First-principles data

Q: What does CAM-B3LYP give for tungsten telluride (WTe$_2$) (P$\bar{6}$m2, #187)?
A: The computed band gap is 3.57 eV.
In experiments on WTe2 (Pmn21), the band gap is 0.07 eV (nanostructure, 1 layer, micro-focus laser ARPES at 30-40 K).

Q: What does PET-OMat-S (machine-learned potential) give for MgCdSnSe$_2$S (Cm, #8)?
A: The E$_{form}$ is -0.70 eV/atom.

Task: estimate the PET-OMAD-S+D3(BJ) (machine-learned potential) result for HgAl$_4$As$_4$Se (R3m, #160).
Answer: compression modulus 69 GPa

Task: estimate the HSE12 result for HfRuNiSi$_2$ (I$\bar{4}$m2, #119).
Answer: volume 14.1 Å³ per atom

Task: estimate the PET-MAD-S 1.6 (machine-learned potential) result for zinc(II) sulfide (ZnS) (P3m1, #156) (under biaxial strain of +1% in the (10$\bar{1}$0) plane).
Answer: minimum optical phonon frequency ω$_{min}$ at the Γ point (imaginary modes negative) 27.06 1/cm

Task: estimate the r²SCAN result for Ba2Zn4Al2SiGe (Amm2) (-1.5% uniaxial strain along [001]).
Answer: volume 21.6 Å³ per atom

Q: What does PET-OMAD-S (machine-learned potential) give for TiAuZnGa (Pmmm, #47)?
A: The E$_{form}$ is -0.39 eV/atom.

Q: What does LDA give for Be$_4$SiGe (R$\bar{3}$m, #166)?
A: The E$_{form}$ is 0.22 eV/atom.

Q: What does HSE06 give for ZrTa2W3 (P4/mmm) (on the lattice of ZrTa2Nb3)?
A: The N(E) within ~0.2 eV of E$_F$ is 0.864 states/eV per atom.

Q: What does PBEsol give for Si$_2$CSn (Fmm2, #42) (under biaxial strain of -1.5% in the (010) plane)?
A: The minimum optical phonon frequency ω$_{min}$ at the Γ point (imaginary modes negative) is 135.9 1/cm.

Task: estimate the Stillinger-Weber (force field) result for Hg$_3$CdSe$_2$Te$_2$ (R3m, #160) (remark: without LO-TO splitting).
Answer: maximum zone-center phonon frequency (no LO-TO splitting) 239 1/cm

Q: What does HSE06 give for RbKAg$_2$Se$_2$ (P$\bar{3}$m1, #164)?
A: The computed band gap is 1.10 eV.

Task: estimate the PBEsol result for HfSiC2 (P3m1) (+1% uniaxial strain along [0001], other dimensions held).
Answer: total energy per atom referenced to zero strain 0.824 meV per atom and axial stress under uniaxial loading (tensile positive) 2.374 GPa

Q: What does OFR2 give for YCoAl$_5$ (P4/mmm, #123) (+2% axial strain in the [100] direction)?
A: The volume is 17.1 Å³ per atom.

Task: estimate the PBEsol result for Ca$_4$CdTe$_5$ (I4/mmm, #139) (remark: without LO-TO splitting).
Answer: maximum zone-center phonon frequency (no LO-TO splitting) 186 1/cm

Q: What does HSE06 give for MgZn4Se2Te3 (I-4m2) (+2.4% uniaxial strain along [001])?
A: The computed minimum direct energy gap is 2.004 eV, the total energy per atom referenced to zero strain is 1.985 meV per atom and the axial stress under uniaxial loading (tensile positive) is 1.000 GPa.

Task: estimate the LDA result for GaI (C2/m).
Answer: volume 34.6 Å³ per atom

Q: What does OFR2 give for Zr$_6$NiGa$_2$ (P$\bar{6}$2m, #189)?
A: The volume is 19.5 Å³ per atom.

Q: What does optB86b-vdW give for ScSnSbTe$_4$ (R3m, #160)?
A: The hole effective mass (harmonic mean over directions) is 0.933 m₀.

Task: estimate the vdW-DF-cx result for Tl2Pb2S3 (C2/m) (+1% biaxial strain in the (001) plane).
Answer: total energy per atom referenced to zero strain 1.074 meV per atom and mean in-plane stress σ$_∥$ (positive = tensile) 0.619 GPa

Q: What does HSE06 give for Cd$_3$SnS$_3$Se (R3m, #160) (remark: doubtful)?
A: The computed band gap is 0.44 eV.

Q: What does r2SCAN+rVV10 give for Sb$_2$BiPTe$_2$Se$_4$ (Cm, #8)?
A: The electron effective mass is 0.26 m₀.

Task: estimate the PBEsol result for bridgmanite (magnesium metasilicate) (Pnma, #62) (remark: without LO-TO splitting).
Answer: maximum zone-center phonon frequency (no LO-TO splitting) 833 1/cm
In the lab, MgSiO3 (R-3) shows a highest zone-centre phonon of 802 cm⁻¹ (powder, 293 K, Raman spectroscopy).

Task: estimate the r2SCAN+rVV10 result for Mo4Se5Te3 (P3m1).
Answer: a 3.390 Å, lattice parameter c 27.02 Å, ρ$_{calc}$ 7.172 g/cm³ and mean nearest-neighbour distance 2.595 Å